r2SCAN gives ordered Hg0.25Zn0.75O [C2] an E_g^dir (r2SCAN starting bands) of 1.16 eV.
r2SCAN gives Na3H(OH)2 [C2] an E_g^dir (r2SCAN starting bands) of 5.23 eV.
r2SCAN predicts that KCuTe [P6_3/mmc] has an E_g^dir (r2SCAN starting bands) of 1.07 eV.
r2SCAN predicts that CuAuAl2Te4 [I-42m] has an E_g^dir (r2SCAN starting bands) of 0.81 eV.
r2SCAN gives Ba2Sn2Se3S [Pm] an E_g^dir (r2SCAN starting bands) of 1.01 eV.
As measured, Zn2NCl (Pna21) has a band gap of 3.21 eV. r2SCAN gives Zn2NCl [I-42d] an E_g^dir (r2SCAN starting bands) of 2.25 eV.
r2SCAN gives Ba2PtCl2 [P-3m1] an E_g^dir (r2SCAN starting bands) of 2.53 eV.
r2SCAN predicts that NaSrAs [P-62m] has an E_g^dir (r2SCAN starting bands) of 1.51 eV.
r2SCAN gives BaPtH4 [C2/c] an E_g^dir (r2SCAN starting bands) of 3.18 eV.
r2SCAN predicts that Li3PS4 [I-43m] has an E_g^dir (r2SCAN starting bands) of 2.40 eV.
r2SCAN gives Zn2GaTe3I [Cm] an E_g^dir (r2SCAN starting bands) of 1.41 eV.
r2SCAN gives Ag2Te [Pbcm] an E_g^dir (r2SCAN starting bands) of 1.11 eV.
r2SCAN predicts that MoSeS [P-6m2] has an E_g^dir (r2SCAN starting bands) of 0.82 eV.
r2SCAN gives Li2BaCdAs2 [P2_1/c] an E_g^dir (r2SCAN starting bands) of 1.11 eV.
Experimentally, NaSnAs (P63mc) has a smallest direct gap of 0.76 eV (powder, diffuse reflectance). r2SCAN predicts that NaSnAs [P6_3mc] has an E_g^dir (r2SCAN starting bands) of 0.90 eV.
r2SCAN predicts that CdSbS2Br [C2/m] has an E_g^dir (r2SCAN starting bands) of 1.93 eV.